Calculations on the (110) surface of zinc-blende GaBi [F-43m] (13.4 Å film) with LDA yield a WF of 4.13 eV.
Calculations on the (010) surface of vanadium manganese aluminum boride VMnAlB₂ [Amm2] (8.7 Å film) with PBE (remark: doubtful) yield a WF of 4.33 eV.
With r2SCAN, we obtain for the (010) surface of PtNiGeSi [P21/m] (3.6 Å film) a WF of 4.68 eV.
With PBE, we obtain for the (112̄0) surface of iron nickel silicide FeNiSi₄ [R3̄m] (7.6 Å film) (remark: doubtful) a WF of 4.81 eV.
Calculations on a ScMn₂ Laves phase(101̄0) slab (12.6 Å film) with PBEsol (remark: doubtful) yield a WF of 3.31 eV.
With PBEsol, we obtain for the (11-20) surface of HfNb2VC4 [R3m] (6.3 Å film) a WF of 3.99 eV.
With WC, we obtain for the (001) surface of CdAl5 [P2/m] (14.4 Å film) a WF of 4.05 eV.
With PBEsol, we obtain for the (001) surface of IrSi [P213] (9.5 Å film) a WF of 4.77 eV. In the lab, IrSi (Pnma) shows a work function of 5.08 eV (photoemission in UHV).
With WC, we obtain for a (11-20) film of ZrB2 (about 8 Å thick, with Sc for the outermost Zr) a WF of 3.49 eV.
Calculations on the (11-20) surface of AlB2-type TaB2 [P6/mmm] (7.7 Å film) with rev-vdW-DF2 yield a WF of 5.04 eV. Measurements on TaB2 (P6/mmm) find a work function of 4.06 eV (extrapolated to 0 K from linear high-temperature dependence).
Calculations on the (010) surface of platinum nickel silicide PtNiSi₂ [Pmc2₁] (11.7 Å film) with PBEsol yield a WF of 4.61 eV.
With r2SCAN, we obtain for the (11-20) surface of TaPbSe2 [P-6m2] (5.2 Å film) a WF of 4.52 eV.
With LDA, we obtain for an isolated sheet of ferrous chloride [R3̄m] (1 layer) a WF of 5.34 eV.
With PBE, we obtain for the (100) surface of Pt2GeSi [Pmn21] (7.2 Å film) a WF of 4.77 eV.
With LDA, we obtain for the neutral V_Se defect (site 4 of 6) in a sheet of BiSb₃Se₆ (20-atom cell) a WF of 4.81 eV.
With PBEsol, we obtain for the (0001) surface of W-Co-Al compound WCoAl [P3₁12] (10.7 Å film) a WF of 4.47 eV.